Simulation summary

At the GGA-PBE level, SrCo2As4 in Fddd, orthorhombic shows a magnetic moment of 0.14 Bohr magnetons per atom.
At the GGA-PBE level, MnFeNi6 in P4/mmm, tetragonal (+1.6% [001] uniaxial strain, lateral dimensions fixed) shows a magnetic moment of 1.26 Bohr magnetons per atom.
At the GGA-PBEsol level, grattarolaite (Fe3PO7) (remark: not the ground state) shows a magnetic moment of 1.36 Bohr magnetons per atom.
At the TPSS level, Sr2RuHfO6 in P4/mmm, tetragonal shows a magnetic moment of 0.20 Bohr magnetons per atom.
At the revPBE level, LuNi5 in P6/mmm (-2.4% biaxial strain in the (11-20) plane) shows a magnetic moment of 0.18 Bohr magnetons per atom.
At the PBEsol+D3(BJ)+U level, Mg3Cu2O5 in Immm, orthorhombic shows a magnetic moment of 0.20 Bohr magnetons per atom.
According to GGA-PBEsol, L10 FePd ((001)-layered antiferromagnetic order) has a magnetic moment of 0.00 Bohr magnetons per atom. In the lab, FePd (alloy, Fm-3m) shows a saturation moment per atom of 1.685 μB (magnetic induction).
According to rev-vdW-DF2, Mn4Ga3Al in Pmmm, orthorhombic has a magnetic moment of 1.17 Bohr magnetons per atom.
According to r²SCAN, GdInN2 in R-3m, rhombohedral (+2% biaxial strain parallel to (0001)) has a magnetic moment of 1.75 Bohr magnetons per atom.
At the PBE+U level, Cr4MnO10 in C2/m, monoclinic shows a magnetic moment of 0.73 Bohr magnetons per atom.
According to GGA-PBE, FeBr2 in P-3m1 (on the lattice of FeCl2) has a magnetic moment of 1.33 Bohr magnetons per atom.
At the WC level, HfMn6Sn6 in P6/mmm, hexagonal (-1.5% biaxial strain parallel to (0001)) shows a magnetic moment of 1.02 Bohr magnetons per atom.
At the GGA-PBEsol level, MnFePtNi9 in P4mm, tetragonal shows a magnetic moment of 0.98 Bohr magnetons per atom.
At the GGA-PBEsol level, Nb2MoVO8 in Pm, monoclinic (-2% [100] uniaxial strain) shows a magnetic moment of 0.14 Bohr magnetons per atom.
According to GGA-PBEsol, spinel Lu2MnS4 (+1% [110] uniaxial strain) has a magnetic moment of 0.71 Bohr magnetons per atom.
At the r²SCAN level, Sr3HfCr2O9 in C2/m shows a magnetic moment of 0.13 Bohr magnetons per atom.
At the GGA-PBEsol level, MnCo2Pd5 in Pm shows a magnetic moment of 1.13 Bohr magnetons per atom.
According to r²SCAN, CdMnTiO4 in Imma, orthorhombic has a magnetic moment of 0.00 Bohr magnetons per atom.
At the GGA-PBEsol level, MnZn4Se5 in R3m, rhombohedral shows a magnetic moment of 0.50 Bohr magnetons per atom.
According to GGA-PBE, LuCoMnO4 in R3m (-4.5% biaxial strain in the (0001) plane, other dimensions held) has a magnetic moment of 0.94 Bohr magnetons per atom.
At the SCAN level, Mn2Pt2GaBi in R3m (spins ferromagnetic) shows a magnetic moment of 1.38 Bohr magnetons per atom.
At the GGA-PBE level, NaMgCo6Si4 in Imm2, orthorhombic shows a magnetic moment of 0.00 Bohr magnetons per atom.
At the DFT-LDA level, Bi2RuFeO6 in Pmm2, orthorhombic (remark: doubtful) shows a magnetic moment of 0.33 Bohr magnetons per atom.
According to PW91, WReS4 in P-6m2, hexagonal (P = 4.5 GPa) has a magnetic moment of 0.00 Bohr magnetons per atom.